Simulation summary

trigonal Ba3ScTi2O9 (barium scandium titanium oxide) (space group P-3m1, no. 164), neutral N in an interstitial position, 30-atom cell, chemical potentials of the pure elements
functional: LDA
remark: doubtful: it includes the strain energy of another functional's geometry
ΔEf: 1.0 eV

rhombohedral Y4TeSe2 (space group R-3m, no. 166), neutral interstitial Se, 28-atom cell, chemical potentials of the pure elements
functional: PBEsol
ΔEf: -3.4 eV

orthorhombic Mg2Cd3SeSTe3 (space group C2221, no. 20)
functional: r2SCAN
mean atomic volume: 31 A^3/atom

La2Sc4As2S (space group Cm)
functional: AM05
remark: doubtful: it includes the strain energy of another functional's geometry
ΔEf: -1.0 eV/atom

δ-GaSe (space group P63mc), sheet, 3 layers
functional: PBEsol+D3(BJ)
calculated minimum direct band gap: 1.411 eV
expt.: GaSe (P63mc): band gap 2.3 eV (film, 3 layers, 77 K, scanning tunnelling spectroscopy)

orthorhombic HfTi2SiO8(010) slab (space group Cmm2, no. 35), slab thickness = 9.7 Å
functional: MACE-MPA-0 (machine-learned potential)
surface formation energy: 0.8 J m⁻²

tetragonal Ca2CuN2 (calcium copper nitride) (space group I4/mmm, no. 139)
functional: LDA
density of states within about 0.4 eV of the Fermi energy: 0.602 states/eV per atom

tetragonal intermetallic CoPt2Cu(110) slab (space group P4/mmm, no. 123), slab thickness = 5.7 Å
functional: LDA
density of states within about 0.2 eV of the Fermi energy: 1.298 states/eV per atom
spin polarization ratio near the Fermi energy: -54.74 %
maximum atom-resolved spin moment: 2.020 μB

monoclinic Sc3Sb2Te (space group C2/m, no. 12)
functional: PBEsol
remark: doubtful: it relaxed to a cell whose proportions differ from the given one's by over 8%
B0: 71 GPa

perovskite YTiO3 (space group Pnma, no. 62), P on the O site (5-fold site), substitution level 1/24
functional: vdW-DF2
remark: doubtful: it includes the strain energy of another functional's geometry
ΔE_sub: 6.2 eV

W3Mo2S6Se4 (space group Cm), sheet, 1 layer
functional: r2SCAN+D3(BJ)
mean NN distance: 2.432 Å
geometric thickness (center to center of the outermost atoms): 3.606 Å
lattice parameter along the a axis: 3.225 Å
lattice parameter b: 27.85 Å

monoclinic intermetallic Ta4W3Mo4 (space group C2/m, no. 12)
functional: r2SCAN
minimum interatomic distance: 2.733 Å

orthorhombic ZrPdSi (zirconium palladium silicide) (space group Pnma, no. 62), Ge on the Si site, substitution level 1/8
functional: B3LYP
remark: doubtful: the cell isn't fully relaxed
calculated largest spacing between adjacent energy levels near the Fermi level: 0.466 eV
calculated energy of the lowest unoccupied state relative to the highest occupied state: 0.466 eV

hexagonal intermetallic MgCu6Zn6(10-11) slab (space group P6/mmm, no. 191), slab thickness = 7.6 Å
functional: HSE06
E_vac − EF: 4.3 eV

monoclinic In2Ga3BAs6 (space group Pm, no. 6)
functional: LDA
ΔEf: -0.1 eV/atom

trigonal Rb4K2AsBi (space group P3m1, no. 156)
functional: SCAN+rVV10
mean atomic volume: 44 A^3/atom

rhombohedral MgSbSe3 (space group R-3, no. 148)
functional: LDA
ΔEf: -0.4 eV/atom

hexagonal Ti4C3Ge (space group P63/mmc, no. 194)
functional: SevenNet-0 (machine-learned potential)
ΔEf: -0.9 eV/atom

cubic Fr2NiCl6 (francium nickel chloride) (space group Fm-3m, no. 225)
functional: HISS+SOC
electron effective mass m*: 1.46 m_e

orthorhombic intermetallic AgAu2Sn (space group Cmc21, no. 36)
functional: AM05
density of states within about 0.4 eV of the Fermi energy: 0.362 states/eV per atom

hexagonal ZrPtGe (zirconium platinum germanide) (space group P63mc, no. 186), Sn on the Ge site, substitution level 1/12
functional: r2SCAN+SOC
remark: doubtful: it includes the strain energy of another functional's geometry
ΔE_sub: 0.4 eV

trigonal PtTiNb2S8 (platinum titanium niobium sulfide) (space group P3m1, no. 156), neutral Pt-on-S antisite defect (site 5 of 8), 36-atom supercell
functional: HISS
density of states within about 0.4 eV of the Fermi energy: 0.320 states/eV per atom

tetragonal intermetallic Ti3TaCoAl5(110) slab (space group P4mm, no. 99), slab thickness = 4.0 Å
functional: r2SCAN+rVV10
density of states within about 0.2 eV of the Fermi energy: 0.408 states/eV per atom
spin polarization ratio near the Fermi energy: -14.40 %
maximum atom-resolved spin moment: 1.318 μB

trigonal Rb2LiAlF6 (rubidium lithium aluminum fluoride) (space group P-3m1, no. 164), (11-20)-oriented surface, slab thickness = 8.8 Å
functional: r2SCAN
calculated VBM–CBM gap: 6.4 eV

SbGaTe3 (space group P-1), neutral Ga-on-Te antisite (site 3 of 3), 30-atom cell, from the pure elements
functional: r2SCAN+D4
remark: doubtful: it includes the strain energy of another functional's geometry
ΔEf: 0.8 eV

monoclinic chromium diphosphide (CrP2) (space group C2/m, no. 12), (100)-oriented surface, slab thickness = 14.1 Å
functional: PBEsol
E_vac − EF: 4.6 eV

tetragonal intermetallic Sc3CoIn2 (space group P4/mmm, no. 123), neutral Sc vacancy (12-fold site), 24-atom supercell
functional: HSE06
spin polarization ratio near the Fermi energy: 12.88 %
M_tot per cell: 4.428 μB
maximum atom-resolved spin moment: 1.793 μB

tetragonal Cs2MoOBr5 (space group I4mm, no. 107)
functional: r2SCAN+D3(BJ)
electron effective mass m*: 1.87 m_e

tetragonal MgBi2O6 (magnesium bismuth oxide) (space group P42/mnm, no. 136), Ir on the Bi site, substitution level 1/8
functional: LDA
remark: doubtful
M_tot per cell: 0.446 μB
maximum atom-resolved spin moment: 0.223 μB

cubic intermetallic Ag3Cd (space group Pm-3m, no. 221)
functional: OFR2
density of states within about 0.4 eV of the Fermi energy: 0.266 states/eV per atom

monoclinic MgSn4Se5 (magnesium tin selenide) (space group C2/m, no. 12), Ga on the Sn site (site 2 of 2), substitution level 1/12
functional: optB88-vdW
density of states within about 0.4 eV of the Fermi energy: 0.224 states/eV per atom

K2NaCrH6 (space group Fm-3m)
functional: PBEsol+DMFT
largest paramagnetic-state d-shell local moment at long times: 3.326 μB
largest equal-time local magnetic moment of any d shell: 3.499 μB